Calculated properties

- WNbTe4 [P-6m2], at 4 GPa: r2SCAN+rVV10 calculated band gap 0.00 eV
- ordered Sn$_{0.5}$Ge$_{0.5}$O$_{2}$ [Cmmm, no. 65]: GGA-PBE calculated band gap 0.63 eV
- CoNiGe2 [Pmc21], +2% biaxial strain in the (100) plane, other dimensions held: r²SCAN density of states within about 0.2 eV of the Fermi level 0.324 states/eV per atom, energy relative to the unstrained cell 11.33 meV/atom, mean in-plane stress, positive in tension 6.537 GPa
- NaLiY$_{2}$S$_{4}$ [Cm, no. 8]: mBJ mean electron mass 0.61 m_e
- CdHgSe2 [P-4m2], -4.5% biaxial strain in the (001) plane, other dimensions held: Stillinger-Weber (force field) lowest optical phonon at the zone centre (negative if imaginary) 83.85 cm⁻¹
- Ti2Nb3CrN6 [Cm]: HSE largest spin moment on one atom 2.643 μB
- rocksalt BaO [Fm$\bar{3}$m, no. 225]: r²SCAN calculated band gap 2.38 eV; vs experiment: band gap 3.95 eV
- ordered Al$_{0.25}$Ga$_{0.75}$Sb [P$\bar{4}$3m, no. 215], +2.4% [111] uniaxial strain: PET-MAD-S 1.6+D3(BJ) (machine-learned potential) energy relative to the unstrained cell 4.703 meV/atom, uniaxial stress, positive in tension 2.167 GPa
- Ga2SeS [P-6m2]: PBE+D3(BJ) lowest optical phonon at the zone centre (negative if imaginary) 21.23 cm⁻¹
- Mg$_{4}$GeSiO$_{8}$ [P3m1, no. 156]: PET-MAD-S 1.6 (machine-learned potential) volume 10.7 Å³/atom
- MnHg$_{2}$Te$_{3}$ [Cm, no. 8]: LDA largest spin moment on one atom 3.844 μB
- LuBiAl$_{2}$O$_{6}$ [Fm$\bar{3}$m, no. 225]: PBE0@PBE calculated smallest direct gap 4.732 eV
- ordered Ge$_{0.5}$Si$_{0.5}$O$_{2}$ [P$\bar{3}$m1, no. 164], at 4 GPa: HSE06@PBE calculated band gap 5.94 eV
- CdZnSSe [Pmm2, no. 25], +1.6% [001] uniaxial strain: Stillinger-Weber (force field) energy relative to the unstrained cell 1.405 meV/atom, uniaxial stress, positive in tension 1.196 GPa
- antifluorite K$_{2}$Se, lattice parameters set to K$_{2}$S values: PET-MAD-S 1.6+D3(BJ) (machine-learned potential) lowest optical phonon at the zone centre (negative if imaginary) 143.0 cm⁻¹
- Au$_{3}$AgSn$_{4}$ [P2/m, no. 10], lattice parameters set to Au$_{3}$CuSn$_{4}$ values: GGA-PBE mean distance to the nearest neighbour 2.807 Å, mean distance from the Ag site to its 8 nearest neighbours 2.854 Å
- ordered RbBr$_{0.75}$Cl$_{0.25}$ [Im$\bar{3}$m, no. 229]: GGA-PBEsol energy of formation -1.86 eV/atom
- MoSi [Cmmm, no. 65]: GGA-PBE volume 14.5 Å³/atom
- BaPbZr2O6 [P4/mmm], at 9 GPa: SevenNet-0+D3(BJ) (machine-learned potential) volume 14.2 Å³/atom
- eta2-AlCu: LDA volume 13.3 Å³/atom; vs experiment: volume 14.03 Å³/atom (diffraction)
- PbSiCSn [P3m1], at 4.5 GPa: rev-vdW-DF2 change in volume -6.699 %
- NiSnI6 [R3]: r2SCAN0 largest spin moment on one atom 1.590 μB
- W$_{2}$Mo$_{2}$Se$_{5}$Te$_{3}$ [P3m1, no. 156], -1% [11$\bar{2}$0] uniaxial strain: rev-vdW-DF2 volume 22.1 Å³/atom
- In$_{2}$GaAlO$_{6}$ [P$\bar{6}$m2, no. 187], biaxial ε$_{∥}$ = +1%, (0001) plane: HSE06@PBE calculated smallest direct gap 3.683 eV
- MoTeSe [R3m, no. 160], biaxial ε$_{∥}$ = +3%, (0001) plane: optB88-vdW calculated smallest direct gap 0.959 eV
- InSbSe$_{2}$Te [R3m, no. 160]: r2SCAN+rVV10 hole mass (harmonic mean over directions) 0.471 m_e
- β-SiC: GGA-PBE calculated band gap 1.36 eV; vs experiment: band gap 2.23 eV (3C, 300 K)
- BaSrTi$_{2}$O$_{6}$ [P4/mmm, no. 123], P4/mmm ordering, 33% unlike pairs: r²SCAN (remark: doubtful: it includes the strain energy of another functional's geometry) energy relative to the I4mm order -6.898 meV/atom
- CdHgSeTe [Pmm2, no. 25], +3.6% shear, axes [001] and [010]: HSE (remark: doubtful: the step to a band edge, which was taken from another method's bands, may not hold here) calculated band gap 0.19 eV
- In$_{5}$Ga$_{3}$Se$_{5}$S$_{3}$ [Pm, no. 6], biaxial ε$_{∥}$ = +1%, (001) plane: r2SCAN+D3(BJ) mean electron mass 0.15 m_e
- CdSnO$_{2}$ [P4mm, no. 99]: LDA calculated smallest direct gap 1.075 eV
- SiO2 [Pna21], +1.2% uniaxial strain along [010]: GGA-PBEsol energy relative to the unstrained cell 0.078 meV/atom, uniaxial stress, positive in tension 0.561 GPa